Calculated properties

Formula  Symmetry  System  Theory  Remark  Volume [A^3/atom]  experimental value
AgIF6  Fm-3m  -  DFT (PBEsol)  -  21.1  -
Na3WO3F3  R3  +1.2% uniaxial strain along [0001]  DFT-LDA  -  12.7  -
VMnGa2  F-43m  -  HISS  doubtful: a missing or small moment may come from starting with too little spin, or none  12.4  -
Li3PSe4  Pmn21  -  DFT (PBEsol)  -  22.6  -
MgLu2SiO6  R-3  -  WC  -  10.1  -
Cd3HgS2Te2  P3m1  -  OFR2  -  29.6  -
Cd3S2Te  I-4m2  -  HSE06 hybrid DFT  -  28.5  -
Pb3SiO8  Immm  -  PET-OMAD-S (machine-learned potential)  -  12.5  -
Sb4Te4SeS3  P1  -  DFT (PBEsol)  -  28.3  -
RbTl2NbSe4  I-42m  at 2 GPa  r2SCANh  -  30.2  -
SrIrGe2  R-3m  -  r2SCAN meta-GGA  -  21.2  -
Mg2ZnCu3  R-3m  -  DFT (PBEsol)  -  14.3  -
SiH4  I-43m  -  DFT-LDA  -  10.7  -
HfPbSe3Te  P3m1  -  DFT-LDA  -  25.8  -
Sc4NSe3  Cmmm  -  TM  -  17.9  -
AgPtCuAl  Pmmm  -  EAM (force field)  -  14.6  -
Sc2HfN  Immm  -  HSE06 hybrid DFT  -  18.2  -
YLuRu4Ge2Si2  Amm2  -  r2SCAN meta-GGA  -  16.8  -
Zr2Cu2GeSiSb2  P-4m2  -  r2SCAN+D3(BJ)  -  18.2  -
AuAgIn2  Pm  -  DFT (PBEsol)  doubtful: it relaxed to a cell whose proportions differ from the given one's by over 8%  20.4  -
Mg2Cd2HgTe5  Imm2  +0.8% biaxial strain in the (100) plane  r2SCAN meta-GGA  -  35.0  -
BaCaNi  P21/m  -  vdW-DF3-opt2  -  33.2  -
Hf2ZrTi3N6  C2/m  -0.8% uniaxial strain along [100]  PET-MAD-S 1.6 (machine-learned potential)  -  10.7  -
SrMg5As4  P-3m1  -  vdW-DF  -  24.5  -
D019 WIr3  -  -  r2SCAN meta-GGA  -  14.4  volume = 14.35 Å³/atom (diffraction)
NbRh2Al3  P4/mmm  +1% biaxial strain in the (001) plane  HSE06 hybrid DFT  -  14.4  -
V3B4  Immm  -  HSE03  -  8.3  volume = 8.62 Å³/atom (295 K, diffraction)
MgHg4STe4  Imm2  -  MACE-MPA-0 (machine-learned potential)  -  34.3  -
beta-cristobalite SiO2  I-42d  +2% uniaxial strain along [110]  optB88-vdW  -  13.7  unstrained SiO2 (P3221): volume = 12.58 Å³/atom (298 K, diffraction)
B5N2SbPAs  Cm  -  SevenNet-l3i5 (machine-learned potential)  doubtful: it relaxed to a cell whose proportions differ from the given one's by over 8%  10.5  -
SrNbNO2  Ima2  -  DFT (PBEsol)  -  13.0  -
Ti5Pd  Cmmm  -  HSE03  -  16.4  -